* orthorhombic NiGe2 (Cmce), under biaxial strain of -1% in the (010) plane: r2SCAN lattice parameter along the a axis 10.73 Å, lattice parameter b 5.778 Å, unit-cell parameter c 5.666 Å, calculated density 7.715 g/cm3, avg. NN distance r_NN 2.471 Å, shortest center-to-vertex distance in the Ge coordination polyhedron 2.467 Å; vs measured: NiGe2 (Cmce): a = 10.83, b = 5.763, c = 5.762 Å (on the paper's own axes)
* VPt4Se8Te2 (P3m1): rVV10 lowest q = 0 optical phonon frequency ν_opt (minus sign if imaginary) 17.44 1/cm
* trigonal GaSc3N3As (P3m1), cell parameters taken from GaIn3N3As: SevenNet-l3i5 (machine-learned potential) bulk modulus B 82 GPa
* Mg2Ni2Si3 (C2/m), +2% uniaxial strain along [100], other dimensions held: TM calculated VBM–CBM gap 0.00 eV
* cubic ordered Mg0.25Zn0.75Te (P-43m): PBEsol calculated density 5.178 g/cm3, avg. NN distance r_NN 2.657 Å, lattice parameter along the a axis 6.166 Å, mean bond length between the Zn site and its 4 nearest neighbours 2.643 Å
* rhombohedral In3GaAl3P7 (R3m), under biaxial strain of -2% in the (0001) plane: HSE06 ε_zz (z normal to the (0001) plane) 1.088 %
* LaAu2AgGa2 (P-3m1): PET-OMat-S (machine-learned potential) (remark: without LO-TO splitting) maximum zone-center phonon frequency (no LO-TO splitting) 171 1/cm
* hexagonal ZnCN2 (P63/mmc): LDA G_VRH 28.04 GPa, VRH Young's modulus 78.74 GPa, C11 172.6 GPa, C12 79.05 GPa, C13 97.46 GPa
* tetragonal In2B2PSb3 (P-4m2): PBEsol ΔH_f 0.29 eV/atom
* monoclinic Au3Ni4In2 (C2/m): PBEsol mean atomic volume 14.6 A^3/atom
* Ta2W5 (R-3m): HISS average DOS within approximately ±0.2 eV of the Fermi level 0.286 states/eV per atom
* hexagonal Zr6SnBi2 (P-62m): r2SCAN+SOC average DOS within approximately ±0.2 eV of the Fermi level 0.380 states/eV per atom
* tetragonal ordered SrRhGe0.5Si0.5 (P4mm), (001) biaxial strain, ε_∥ = -3%, ε_⊥ = 0: r2SCAN avg. NN distance r_NN 2.637 Å, shortest center-to-vertex distance in the Rh coordination polyhedron 2.338 Å, longest Rh bond length in the first coordination shell 2.438 Å
* monoclinic C10H10Cl4N2Pt (C2/m), external pressure of 3 GPa: HISS calculated VBM–CBM gap 2.63 eV
* orthorhombic Cr2OTeBr2 (Pmmn), external pressure of 1 GPa: HISS calculated VBM–CBM gap 0.00 eV
* orthorhombic Cu2ZnSiTe4 (Aem2): PBEsol optical transition energy (median) 2.946 eV, ΔE relative to the I-42m configuration 3.295 meV atom⁻¹
* anti-ReO3 Cu3N: LDA mean atomic volume 13.2 A^3/atom; vs measured: volume 13.87 Å³/atom (diffraction)
* tetragonal Sr4PbS5 (I4/m): MS-PBEl calculated minimum vertical band gap 2.574 eV
* cubic BaNiO3 (Pm-3m): r2SCAN+rVV10 magnetic moment 0.28 μB/atom
* monoclinic SrCaZr3O8 (Cm): PBEsol (remark: without LO-TO splitting) maximum zone-center phonon frequency (no LO-TO splitting) 635 1/cm
* tetragonal AgInCdSiSe4 (I-4): PBE0 mean atomic volume 28.9 A^3/atom
* orthorhombic ordered SrMn2Si1.5Ge0.5 (Amm2), external pressure of 2 GPa: PBEsol mean atomic volume 16.8 A^3/atom
* PbLaN (P4/nmm): SevenNet-0 (machine-learned potential) C44 3.92 GPa, isotropic Poisson ratio (VRH) 0.339, polycrystalline P-wave velocity 2.146 km s⁻¹, polycrystalline shear wave velocity 1.060 km s⁻¹, Debye temperature from elastic constants 116.7 K
* Ni2AgCu2In (P-6m2): optB88-vdW (remark: doubtful: it includes the strain energy of another functional's geometry) ΔH_f 0.21 eV/atom
* tetragonal Y2Ag5Si2 (P4/mmm): r2SCAN mean atomic volume 19.4 A^3/atom
* cubic CaSiO3 perovskite: N12 average electron effective mass 0.42 m_0
* orthorhombic ScNiO3 (Pnma): PET-OMat-S (machine-learned potential) G_VRH 47.56 GPa, VRH Young's modulus 130.3 GPa, isotropic Poisson ratio (VRH) 0.369, polycrystalline P-wave velocity 6.724 km s⁻¹, polycrystalline shear wave velocity 3.059 km s⁻¹, Debye temperature from elastic constants 478.0 K
* rhombohedral VTiCN (R3m): r2SCAN average DOS within approximately ±0.2 eV of the Fermi level 0.414 states/eV per atom, average band velocity magnitude at E_F 4.343 10⁵ m/s
* monoclinic BaCaAl2O5 (Cm), cell parameters taken from SrCaAl2O5: HSE06 photon energy at which the absorption coefficient reaches 10 μm⁻¹ 5.393 eV, reflectance (589 nm) 9.979 %, refractive index at a wavelength of 589 nm 1.924, absorption index k at 589 nm 0.000, refractive index at a wavelength of 193 nm 2.115, absorption index k at 193 nm 0.170
* tetragonal Zr8Rh2FeNi (P4212), under biaxial strain of -2.25% in the (001) plane: PBEsol mean atomic volume 18.1 A^3/atom
* trigonal ordered CoAl0.5In0.5 (P-3m1): PBEsol calculated VBM–CBM gap 0.00 eV
* tetragonal Ta5WRu4 (P4/mmm): MS1 (remark: doubtful: it includes the strain energy of another functional's geometry) ΔH_f -0.31 eV/atom